Within HSE06, AuFe2Zn (space group P4/mmm, #123) is found to have a V/N of 15 Å^3/atom.
Ca3MgO4 (space group Cmmm, #65) was studied in r2SCAN, where its V/N equals 13 Å^3/atom.
ZnSnBi2 (space group I-42d, #122) (+0.75% uniaxial strain along [001]) was studied in HISS, where its V/N equals 34 Å^3/atom.
Hf6PtAl2 (space group P-62m, #189) was studied in PET-OMAD-S (machine-learned potential), where its V/N equals 20 Å^3/atom.
Al3InTe4 (space group Pm-3m) was studied in r2SCAN, where its V/N equals 26 Å^3/atom.
Mg2HfZrN4 (space group P2/m, #10) (+2.4% biaxial strain in the (010) plane) was studied in PET-OMat-S (machine-learned potential), where its V/N equals 12 Å^3/atom.
Within r2SCAN+SOC, MgVGe (space group P4/nmm, #129) (at 2 GPa) is found to have a V/N of 16 Å^3/atom.
Within r2SCAN, Zr2VAl3 (space group R-3m, #166) is found to have a V/N of 18 Å^3/atom.
Within rev-vdW-DF2, Pd3In (space group Pm-3m) (+1.6% uniaxial strain along [110]) is found to have a V/N of 16 Å^3/atom.
Experiment gives WO3 (P21/c) at ambient pressure a volume of 13.22 Å³/atom (diffraction). Within HSE06, orthorhombic WO3 (space group Pbcn, #60) (at 3 GPa) is found to have a V/N of 13 Å^3/atom.
LiTcF6 (space group Fm-3m) was studied in rVV10, where its V/N equals 15 Å^3/atom.
Within PET-MAD-S 1.6 (machine-learned potential), Li2SnF6 (space group P-31m, #162) is found to have a V/N of 11 Å^3/atom.